At the PET-OMat-S+D3(BJ) (machine-learned potential) level, Mg2S4Si (space group P-3m1, #164) (-2% uniaxial strain parallel to [11-20]) shows a volume of 19.2 Å³ per atom.
According to r2SCAN meta-GGA, HfMoNb (space group P4/nmm) has a volume of 18.4 Å³ per atom.
According to PBEsol+D3, AlLaS3 (space group R-3c, #167) has a volume of 20.0 Å³ per atom.
At the r2SCAN meta-GGA level, Al2AsGaInP2Sb (space group Cm, #8) (-3% (010) biaxial strain) shows a volume of 23.4 Å³ per atom.
According to r²SCAN+D3(BJ), C6H9N3S2 (space group P2_1, #4) (at p = 0.5 GPa) has a volume of 10.6 Å³ per atom.
At the DFT-LDA level, hexagonal-diamond Ge (space group P6_3/mmc, #194) shows a volume of 22.7 Å³ per atom. In experiments on Ge (Fd-3m), the volume is 22.63 Å³/atom (diffraction).
According to DFT (PBEsol), C40 TiSi2 (space group P6222) (-1% biaxial strain in the (10-10) plane) has a volume of 13.6 Å³ per atom. Experimentally, unstrained TiSi2 (Fddd) has a volume of 14.14 Å³/atom (diffraction).
According to HSE06+D3, HgP2 (space group P6_3/mmc, #194) has a volume of 22.6 Å³ per atom.
According to MS-PBEl, SrMg4Ge3 (space group P4/mmm) has a volume of 23.1 Å³ per atom.
At the DFT (PBEsol) level, Se4Sn5Te (space group C2/m, #12) (at p = 3 GPa) shows a volume of 25.8 Å³ per atom.
According to HSE06 hybrid DFT, NbTaInC (space group P-3m1) has a volume of 15.5 Å³ per atom.
According to r2SCAN meta-GGA, AuInS (space group R-3m, #166) has a volume of 24.7 Å³ per atom.
At the PET-MAD-S 1.6 (machine-learned potential) level, InPd2Sr (space group Pmma, #51) (+1% (001) biaxial strain) shows a volume of 23.1 Å³ per atom.
According to rVV10, C7H5P (space group Pc, #7) (at p = 1 GPa) has a volume of 10.9 Å³ per atom.
At the EAM (force field) level, CoNi5Cu4 (space group P4/mmm) (-2.4% uniaxial strain along [100]) shows a volume of 11.2 Å³ per atom.
According to MACE-MPA-0 (machine-learned potential), MgRuNi2C (space group P4/mmm) has a volume of 11.8 Å³ per atom.
At the r²SCAN+D4 level, C10H6Br2N4 (space group P-1, #2) shows a volume of 12.3 Å³ per atom.
According to DFT (PBEsol), TiVN2 (space group R-3m) (-1.2% uniaxial strain along [11-20]) has a volume of 8.8 Å³ per atom.
At the MEAM (force field) level, NiCu6 (space group C2/m) shows a volume of 11.7 Å³ per atom.
According to DFT-LDA, beta-O (space group R-3m, #166) (at p = 1.5 GPa) (remark: doubtful: the pseudopotential, basis or grid may have caused an error) has a volume of 13.2 Å³ per atom.
According to PET-OMat-S+D3(BJ) (machine-learned potential), GaSb3S3Te3 (space group Pm) (-0.5% uniaxial strain along [010]) has a volume of 26.5 Å³ per atom.
According to PET-OMat-S (machine-learned potential), Mn6Ni4PdPt3 (space group P1, #1) (remark: not the ground state) has a volume of 13.6 Å³ per atom.
At the PET-OMat-S (machine-learned potential) level, BPt6Ti2 (space group Fm-3m, #225) shows a volume of 15.0 Å³ per atom.
At the DFT (PBEsol) level, InGaAlN3 (space group I4mm) shows a volume of 10.9 Å³ per atom.
According to SevenNet-l3i5 (machine-learned potential), CuGa2Pd (space group P4/mmm, #123) has a volume of 14.6 Å³ per atom.
At the DFT-LDA level, GeSi10Sn3 (space group R3m, #160) shows a volume of 22.8 Å³ per atom.
At the SOGGA level, cubic F3Ti shows a volume of 14.8 Å³ per atom. In the lab, F3Ti (R-3c) shows a volume of 14.53 Å³/atom (diffraction).
According to r2SCAN meta-GGA, In2Pt5Sc (space group I4/mmm, #139) (-0.75% (001) biaxial strain) has a volume of 16.6 Å³ per atom.
According to r2SCAN meta-GGA, Ag2SiS3 (space group P21/c) (+2% uniaxial strain along [010]) has a volume of 21.5 Å³ per atom.
According to MACE-MPA-0 (machine-learned potential), La4OTl2 (space group I4/mmm, #139) has a volume of 29.8 Å³ per atom.
At the DFT (PBEsol) level, CaWO4 (space group I41/a) (-3% uniaxial strain along [001]) shows a volume of 12.6 Å³ per atom. When unstrained CaWO4 (I41/a) is measured, the volume is 13.03 Å³/atom (diffraction).
At the r2SCAN meta-GGA level, AgCd2GaSe4 (space group Cm, #8) shows a volume of 27.0 Å³ per atom.